SnWTe<sub>8</sub> in P422; PET-OMat-S (machine-learned potential); lowest optical-branch frequency at the BZ center (negative for an imaginary mode) 20.86 cm-1
In<sub>4</sub>Se<sub>3</sub>S in P3m1; revPBE+D3(BJ); electron effective mass m* 0.09 m_0
WReSnSe<sub>6</sub> in Cm, -1% isotropic strain within the (001) plane; PBE+D3(BJ); density of states N(E) averaged over approximately E<sub>F</sub> ± 0.2 eV 0.343 states/eV per atom; strain-induced change in total energy 1.743 meV atom⁻¹; average in-plane normal stress (+ tensile, − compressive) -1.263 GPa
α-PtO<sub>2</sub> in P-3m1, +2.4% isotropic strain within the (0001) plane; PBE0@PBE; calculated band gap 3.26 eV; vs measured: PtO2 (P-3m1): band gap = 1.8 eV (nanostructure, quoted from Jin et al.)
CsKPb<sub>2</sub>Cl<sub>6</sub> in P4/mmm; DFT (PBE); calculated lowest direct band-gap energy E<sub>dir</sub> 1.973 eV
Ti<sub>2</sub>SiGe<sub>3</sub> in C2; SCAN; density of states N(E) averaged over approximately E<sub>F</sub> ± 0.2 eV 0.343 states/eV per atom
SnGeSi<sub>14</sub> in P-42m, +1.6% isotropic strain within the (001) plane; PET-OMat-S (machine-learned potential); strain-induced change in total energy 4.854 meV atom⁻¹; average in-plane normal stress (+ tensile, − compressive) 2.228 GPa
LiInSeTe in I2<sub>1</sub>2<sub>1</sub>2<sub>1</sub>, -0.75% isotropic strain within the (001) plane; MACE-MPA-0 (machine-learned potential); volume 29.9 Å³ per atom
Zr<sub>2</sub>Pd<sub>5</sub>Zn<sub>5</sub> in Cm; PET-OMat-S (machine-learned potential); formation enthalpy -0.43 eV per atom
MoNi<sub>2</sub>Sn in Fm-3m, +1% isotropic strain within the (001) plane; DFT (PBE); total magnetic moment per atom 0.30 μB/atom
KLaTa<sub>2</sub>O<sub>6</sub> in P4/mmm; DFT (r2SCAN) (remark: doubtful: it includes the strain energy of another functional's geometry); formation enthalpy -3.03 eV per atom
2H delafossite CuInO<sub>2</sub>, -3.6% isotropic strain within the (0001) plane; DFT (LDA) (remark: without LO-TO splitting); highest Γ-point phonon frequency 745 cm-1; vs measured: unstrained CuInO2 (3-layer polytype, R-3m): highest zone-centre phonon = 678 cm⁻¹ (powder, Raman)
NaCl-type SnSe; DFT (LDA); G<sub>Hill</sub> 34.02 GPa; polycrystalline Young's modulus (Hill) 85.74 GPa; single-crystal elastic constant C11 155.4 GPa; single-crystal elastic constant C12 11.68 GPa; single-crystal elastic constant C44 19.54 GPa; ν (Hill average) 0.260; vs measured: SnSe (Pnma): Young's modulus = 26.4 GPa (ultrasonic pulse echo); SnSe (α, Pnma): shear modulus = 16 GPa, Poisson's ratio = 0.22
GeZrBi2Br2, sheet, on the lattice of HfZrBi2Br2; DFT (PBEsol); workfunction 4.13 eV
ZrPd4AuZn2 in R-3m; PET-MAD-S 1.6 (machine-learned potential); single-crystal elastic constant C11 173.0 GPa; single-crystal elastic constant C12 130.3 GPa; single-crystal elastic constant C13 97.00 GPa; single-crystal elastic constant C33 201.3 GPa; single-crystal elastic constant C44 11.83 GPa
TiSe2, sheet; DFT (PBEsol); workfunction 5.34 eV
BaSrCrBiO6 in F-43m; DFT (PBE); a 8.361 angstrom; density ρ 6.614 g cm⁻³; ⟨d<sub>NN</sub>⟩ 2.143 angstrom
MnZrO<sub>3</sub> in R3c; DFT (PBE) (remark: not the ground state); total magnetic moment per atom 1.00 μB/atom
W<sub>3</sub>MoS<sub>4</sub>Se<sub>4</sub> in P3m1, uniaxially strained by -2.4% along [1-100]; PBE+D3(BJ); hole effective mass (harmonic mean over directions) 0.890 m_0; strain-induced change in total energy 7.588 meV atom⁻¹; uniaxial normal stress (compression negative) -5.447 GPa
Ba<sub>2</sub>AlNbO<sub>6</sub> in Fm-3m; SevenNet-0+D3(BJ) (machine-learned potential); bulk modulus B 157 GPa
cubic SrTiO3 in Pm-3m, on the lattice of CaTiO3; hybrid DFT (HSE06); calculated lowest direct band-gap energy E<sub>dir</sub> 3.767 eV; vs measured: unstrained SrTiO3 (cubic perovskite, Pm-3m): smallest direct gap = 3.75 eV
MnTaO<sub>2</sub>Se<sub>2</sub> in Cmmm; DFT (PBEsol); density of states N(E) averaged over approximately E<sub>F</sub> ± 0.4 eV 0.288 states/eV per atom; maximum atom-resolved spin moment 3.543 μB
Ba<sub>2</sub>Cd<sub>2</sub>BiAsF<sub>2</sub> in P4mm, -0.5% isotropic strain within the (001) plane; DFT (PBE); ε<sub>zz</sub> (z normal to the (001) plane) 0.577 %
CsPbBrCl<sub>2</sub> perovskite in P4/mmm, +2.25% strain along [001], no Poisson relaxation; DFT (PBE); strain-induced change in total energy 2.341 meV atom⁻¹; uniaxial normal stress (compression negative) 0.880 GPa; hole effective mass (harmonic mean over directions) 0.206 m_0